## LiSrAs in P4/nmm
PBEsol results
shear modulus (VRH average): 30.37 GPa
Hill-averaged Young's modulus: 73.58 GPa
C11: 92.29 GPa
C12: 16.47 GPa
C13: 28.61 GPa

## tetragonal CaMg₂Ag₄ intermetallic in I4/mmm, No. 139
PBEsol results
K0: 65 GPa

## orthorhombic ZnMg₂PbSeTe₃ in Amm2, No. 38
LDA results
remark: doubtful: it includes the strain energy of another functional's geometry
E_f: -0.57 eV/atom

## cubic Si₄C₃Ge in P4̄3m, No. 215, pressure: 16 GPa
MS2 results
density of states within about 0.2 eV of the Fermi energy: 0.147 states/eV per atom

## α-quartz germanium dioxide in P3₁21, No. 152
r2SCAN+D3(BJ) results
average volume per atom: 13.3 Å³/atom
experiment: volume = 13.53 Å³/atom (diffraction)

## monoclinic GeSi₂C₃ in Cm, No. 8
vdW-DF2 results
average volume per atom: 12.0 Å³/atom

## cubic barium aluminum niobate in Fm3̄m, No. 225, +1.2% [111] uniaxial strain
DSH results
computed direct band gap: 5.543 eV

## triclinic GaPTe₂Se₂ in P1, No. 1
r2SCAN results
average volume per atom: 30.5 Å³/atom

## tetragonal vanadium thallium fluoride (VTl₂F₄) in I4/mmm, No. 139
HSE06 results
E_f: -2.41 eV/atom

## orthorhombic rhodium monoboride in Immm, No. 71
r2SCAN results
density of states within about 0.2 eV of the Fermi energy: 0.405 states/eV per atom
Fermi-surface average of vF: 3.924 10⁵ m/s
directionally averaged bare plasma frequency: 4.330 eV
direction-averaged resistivity scaling figure of merit (ρ0λ): 12.34 10⁻¹⁶ Ω m²

## tetragonal cesium silver fluoride (Cs₂AgF₅) in P4/mmm, No. 123
PBEsol results
remark: doubtful: it relaxed to a cell whose proportions differ from the given one's by over 8%
shear modulus (VRH average): 8.04 GPa
Hill-averaged Young's modulus: 21.10 GPa
C11: 30.26 GPa
C12: 5.37 GPa
C13: 16.21 GPa
C33: 40.90 GPa

## monoclinic indium telluride (In₃Te₂) in C2/m, No. 12
r2SCAN results
average volume per atom: 31.0 Å³/atom